Calculated properties

According to PBE, tetragonal RuIn<sub>3</sub> [P4<sub>2</sub>/mnm, #136] has a formation enthalpy of -0.14 eV/atom.

According to r2SCAN, monoclinic rubidium aluminate [P2/m, #10] has a formation enthalpy of -2.73 eV/atom.

According to PBE, MoB [P-6m2] has a formation enthalpy of 0.06 eV/atom. In experiments on MoB (I41/amd), the formation enthalpy is -104 kJ/mol (at 298 K).

At the PBE level, orthorhombic PrFe<sub>2</sub>B<sub>6</sub> [Pmma, #51] shows a formation enthalpy of -0.40 eV/atom.

According to r2SCAN, tetragonal Ce<sub>2</sub>GdTh<sub>6</sub> [I4mm, #107] has a formation enthalpy of 0.03 eV/atom.

At the r2SCAN+rVV10 level, cubic BaBiO3 [Fm-3m] shows a formation enthalpy of -2.05 eV/atom.

According to r2SCAN+rVV10, cubic Tl<sub>3</sub>InCl<sub>6</sub> [Fm-3m, #225] has a formation enthalpy of -1.25 eV/atom.

At the r2SCAN level, scheelite-type europium orthoniobate shows a formation enthalpy of -3.15 eV/atom.

At the r2SCAN+rVV10 level, orthorhombic GeB<sub>4</sub>O<sub>8</sub> [Ccce, #68] shows a formation enthalpy of -2.34 eV/atom.

According to HSE06+D3, monoclinic KOH·H<sub>2</sub>O [P2<sub>1</sub>, #4] has a formation enthalpy of -1.32 eV/atom. Experiment gives KOH(H2O) (phase not stated) a formation enthalpy of -179 kcal/mol (298.15 K).

At the PBE level, K3Si2F11 [I4/mmm] shows a formation enthalpy of -3.14 eV/atom.

At the r2SCAN level, GdCuZn2P3 [P63/mmc] shows a formation enthalpy of -0.60 eV/atom.

According to PBE, orthorhombic scandium oxide [Immm, #71] has a formation enthalpy of -3.48 eV/atom. Experimentally, Sc2O3 (Ia-3) has a formation enthalpy of -1905 kJ/mol.

According to r2SCAN+U, hexagonal Li<sub>2</sub>CrO<sub>3</sub> [P6<sub>1</sub>22, #178] has a formation enthalpy of -2.25 eV/atom.

At the PBE level, orthorhombic CsBaCl<sub>3</sub> [Pnma, #62] shows a formation enthalpy of -2.38 eV/atom.

At the r2SCAN level, hexagonal KLi<sub>3</sub>Eu<sub>2</sub>P<sub>3</sub> [P-6m2, #187] shows a formation enthalpy of -1.00 eV/atom.

According to HSE06, tetragonal LiLaS<sub>2</sub> [I-4m2, #119] has a formation enthalpy of -2.03 eV/atom.

According to r2SCAN, monoclinic CoNi<sub>2</sub>Sn<sub>4</sub> [C2/m, #12] has a formation enthalpy of -0.07 eV/atom.

According to HSE06, orthorhombic molybdenum trifluoride [Pnma, #62] has a formation enthalpy of -2.50 eV/atom.

According to r2SCAN, triclinic NaCuMn<sub>2</sub>F<sub>8</sub> [P-1, #2] has a formation enthalpy of -2.67 eV/atom.

According to r2SCAN+rVV10, monoclinic LaZrF<sub>7</sub> [P2<sub>1</sub>, #4] has a formation enthalpy of -4.23 eV/atom.

At the r2SCAN level, triclinic LaAsP<sub>4</sub> [P-1, #2] shows a formation enthalpy of -0.67 eV/atom.

At the r2SCAN level, cubic LiLaEuCd [F-43m, #216] shows a formation enthalpy of -0.17 eV/atom.

According to r2SCAN, tetragonal TiMnPd<sub>2</sub> [P4/mmm, #123] has a formation enthalpy of -0.53 eV/atom.